{"formula": "ScNbGa2Sb2", "sg": "Amm2", "case": "(010) surface, 3.9 Å film", "xc": "DFT (PBE)", "remark": "doubtful", "density of electronic states g(E) within roughly 0.2 eV on either side of the Fermi level [states/eV per atom]": 1.016}
{"formula": "alpha-ZrSi", "sg": "Pnma", "case": "(100) surface, 3.5 Å film", "xc": "DFT (PBEsol)", "density of electronic states g(E) within roughly 0.2 eV on either side of the Fermi level [states/eV per atom]": 0.917}
{"formula": "zinc-blende GaP", "sg": "F-43m", "case": "(110) surface, 9.6 Å film", "xc": "rSCAN", "ionisation energy [eV]": 5.66, "lab value": "ionisation energy = 6.01 eV ((110) face)"}
{"formula": "Nb2HfSrO8", "sg": "Cm, No. 8", "xc": "SevenNet-0+D3(BJ) (machine-learned potential)", "frequency of the highest optical mode at Γ in the computed cell [cm^-1]": 882.7}
{"formula": "211 MAX phase AlNb2C", "case": "neutral C self-interstitial (C_i), 32-atom host supercell", "xc": "DFT (PBE)", "density of electronic states g(E) within roughly 0.4 eV on either side of the Fermi level [states/eV per atom]": 0.383}
{"formula": "Ca3NAs", "sg": "Pm-3m, No. 221", "xc": "DFT (PBE)", "B_0 [GPa]": 61}
{"formula": "Al6PAs5", "sg": "P3m1, No. 156", "case": "neutral P on the As site (P_As) (site 4 of 5), 36 atoms per supercell, pure elements as reference", "xc": "DFT-LDA", "E_form [eV]": -0.26}
{"formula": "MgZnO2", "sg": "P4/mmm", "case": "(110) surface, 8.5 Å film", "xc": "HSE06@PBE", "ionisation energy [eV]": 5.90}
{"formula": "Cu2AgPt", "sg": "Pmm2, No. 25", "xc": "PET-MAD-S 1.6 (machine-learned potential)", "remark": "without LO-TO splitting", "highest Γ-point phonon frequency [cm^-1]": 203}
{"formula": "half-Heusler HfNiSn", "sg": "F-43m", "xc": "PW91", "theoretical VBM–CBM gap [eV]": 0.45, "lab value": "band gap = 0.22 eV (half-Heusler, approximate, undoped)"}
{"formula": "(001) ordered Hf0.5Zr0.5N surface", "sg": "I41/amd, No. 141", "case": "thickness t = 4.5 Å", "xc": "DFT (PBE)", "density of electronic states g(E) within roughly 0.2 eV on either side of the Fermi level [states/eV per atom]": 0.497}
{"formula": "CaBa2B2O6", "sg": "C2/m, No. 12", "xc": "PBE+D3(BJ)", "remark": "doubtful: it includes the strain energy of another functional's geometry", "heat of formation [eV/atom]": -2.94}
{"formula": "WNbB2", "sg": "Amm2, No. 38", "xc": "DFT-LDA", "heat of formation [eV/atom]": -0.65}
{"formula": "MoGe2", "sg": "Pnma", "case": "(001) surface, 8.5 Å film", "xc": "PET-MAD-S 1.6 (machine-learned potential)", "E_surf [J m-2]": 2.51}
{"formula": "CoCu2", "sg": "C2/m", "case": "(110) surface, 7.1 Å film", "xc": "DFT (PBEsol)", "magnetic moment per atom [μB per atom]": 0.55}
{"formula": "PtTaSe4", "sg": "P-3m1, No. 164", "case": "neutral Pt self-interstitial (Pt_i), 24-atom host supercell", "xc": "DFT-LDA", "density of electronic states g(E) within roughly 0.4 eV on either side of the Fermi level [states/eV per atom]": 0.416}